Calculated properties

When InAlAsSb in R3m (-1.5% uniaxial strain along [0001]) is calculated with PET-OMAD-S (machine-learned potential) (remark: without LO-TO splitting), the ω_max(Γ) is 347 cm-1.
We ran DFT-PBEsol on Ni3Sn4 in C2/m (-3% biaxial strain in the (100) plane, other dimensions held) and found that its nearest-neighbor distance averaged over all atoms is 2.513 Å, its shortest Ni nearest-neighbour distance is 2.476 Å and its longest Ni–neighbour distance in the first coordination sphere is 2.714 Å.
When MnTe in P63/mmc (+3.6% biaxial strain in the (0001) plane, other dimensions held) is calculated with TPSS, the largest local magnetic moment (spin contribution) is 4.019 μ_B. In the lab, MnTe (P63/mmc) shows an ordered moment of 4.62 μB (for Mn, at 2 K, by neutron diffraction, on a single crystal).
When Pb2HfSnTe6 in P-3m1 (at 3 GPa) is calculated with optB86b-vdW, the D(E) averaged from about 0.2 eV below to about 0.2 eV above E_F is 0.577 states/eV per atom.
We ran PET-OMat-S (machine-learned potential) on δ-titanium(II) hydride and found that its mean atomic volume is 7 Å3/atom. In experiments on it, the volume is 7.42 Å³/atom (diffraction).
We ran DFT-PBE on SnSiO4 in P-421m and found that its crystallographic density D_x is 5.722 g/cc, its nearest-neighbor distance averaged over all atoms is 1.847 Å, its length of lattice vector a is 4.525 Å, its unit-cell edge length c is 5.975 Å and its average Sn-site bond length (6 nearest neighbors) is 2.061 Å.
We ran DFT-PBEsol on wolframite-type magnesium wolframate (+1.6% biaxial strain in the (100) plane) and found that its conduction-band effective mass is 2.38 m0.
When PdAuAgIn in R-3m is calculated with DFT-PBE, the length of lattice vector a is 4.664 Å, the unit-cell edge length c is 22.94 Å, the crystallographic density D_x is 12.13 g/cc and the nearest-neighbor distance averaged over all atoms is 2.850 Å.
When a sheet of ZnI2 is calculated with DFT (r2SCAN), the lowest optical phonon frequency at Γ (imaginary shown as negative) is 47.30 cm-1.
We ran DFT-PBEsol on BaSr2Ru3O9 in P4/mmm (-1% biaxial strain in the (100) plane) and found that its spin polarisation in the vicinity of the Fermi level is 0.25 % and its mean in-plane stress σ_∥ (positive = tensile) is -2.329 GPa.
We ran WC on MgHf2O5 in Cmcm (remark: doubtful) and found that its conduction-band effective mass is 0.48 m0.
We ran PET-MAD-S 1.6 (machine-learned potential) on HfSi5N8 in I-4 and found that its lowest optical phonon frequency at Γ (imaginary shown as negative) is 98.39 cm-1.
When TaNb2MoC3 in R3m is calculated with BLYP, the D(E) averaged from about 0.2 eV below to about 0.2 eV above E_F is 0.231 states/eV per atom.
We ran WC on MoNi2Al in Fm-3m and found that its D(E) averaged from about 0.2 eV below to about 0.2 eV above E_F is 0.835 states/eV per atom and its average band velocity magnitude at E_F is 3.226 10⁵ m/s.
We ran AM05 on rhombohedral barium metatitanate in R3m and found that its hole effective mass (harmonic mean over directions) is 1.504 m0.
We ran PBE0 on SnI2 (stannous iodide) in R-3m and found that its computed E_g^dir is 2.924 eV. In experiments on SnI2 (layered 2H-PbI2 type (1T) monolayer, P-3m1), the band gap is 2.9 eV (monolayer, film, scanning tunnelling spectroscopy).
When Mg14GaSb in P-6m2 is calculated with r²SCAN+D4, the D(E) averaged from about 0.4 eV below to about 0.4 eV above E_F is 0.367 states/eV per atom.
When Ge2Ga2Te5 in P-3m1 is calculated with rSCAN, the D(E) averaged from about 0.2 eV below to about 0.2 eV above E_F is 0.336 states/eV per atom.
When Pt2Co21B6 in Fm-3m is calculated with MACE-MPA-0 (machine-learned potential), the formation enthalpy is -0.2 eV per atom.
When cubic Rb2SiF6 in Fm-3m is calculated with DFT (r2SCAN), the computed bandgap is 8.3 eV.
We ran PET-OMat-S+D3(BJ) (machine-learned potential) on SiSSe in P3m1 and found that its formation enthalpy is -0.5 eV per atom.
We ran LAK on Al2PSb in R3m (remark: without LO-TO splitting) and found that its ω_max(Γ) is 423 cm-1.
When In2Al2N3Sb in P3m1 is calculated with rev-vdW-DF2, the computed bandgap is 0.0 eV.
When a nanosheet of WNbTe4 is calculated with DFT-PBEsol, the vacuum work function is 5.0 eV.